First-principles data

ScNi2 (Fd-3m) by vdW-DF2 → net magnetic moment μ 0.0 Bohr magnetons per atom
Fe2MnGa (Fm-3m) by r2SCAN+rVV10 (remark: in its own antiferromagnetic order) → net magnetic moment μ 0.0 Bohr magnetons per atom
iron(III) oxychloride (Pmmn) by DFT-r2SCAN (remark: in its own antiferromagnetic order) → net magnetic moment μ 0.0 Bohr magnetons per atom
Ba2GdInSe5 (Cmc2_1) by revPBE+D3 (remark: in its own antiferromagnetic order) → net magnetic moment μ 0.0 Bohr magnetons per atom
hexagonal close-packed thulium by rev-vdW-DF2 (remark: 4f moments left out) → net magnetic moment μ 0.0 Bohr magnetons per atom; vs experimental value: saturation moment per atom = 7.14 μB (low-temperature saturation magnetization)
VCl3 (R-3) by r2SCAN+rVV10 (remark: in its own antiferromagnetic order) → net magnetic moment μ 0.0 Bohr magnetons per atom
CsGdCdSe3 (Cmcm) by rev-vdW-DF2 (remark: in its own antiferromagnetic order) → net magnetic moment μ 0.0 Bohr magnetons per atom
GdPd3 (Pm-3m) by B3LYP → net magnetic moment μ 1.8 Bohr magnetons per atom; vs experimental value: saturation moment per atom = 1.75 μB (cubic AuCu3 type, 1.8 K, isothermal magnetisation)
L12 ScPt3 (Pm-3m) by MS2 → net magnetic moment μ 0.0 Bohr magnetons per atom
Mn3B4 (Immm) by DFT-PBE → net magnetic moment μ 0.3 Bohr magnetons per atom
orthopyroxene manganese metagermanate by PBE0 (remark: in its own antiferromagnetic order) → net magnetic moment μ 0.0 Bohr magnetons per atom
manganous bromide (P-3m1) by HSEsol (remark: in its own antiferromagnetic order) → net magnetic moment μ 0.0 Bohr magnetons per atom
YCo3B2 (P6/mmm) by DFT (LDA) → net magnetic moment μ 0.0 Bohr magnetons per atom
dithorium trisulfide (Pnma) by PBE0 → net magnetic moment μ 0.0 Bohr magnetons per atom
dhcp lanthanum metal (P6_3/mmc) by revTPSS → net magnetic moment μ 0.0 Bohr magnetons per atom
EuB6 (Pm-3m) by DFT-PBEsol → net magnetic moment μ 1.0 Bohr magnetons per atom; vs experimental value: saturation moment per atom = 1 μB (cubic hexaboride)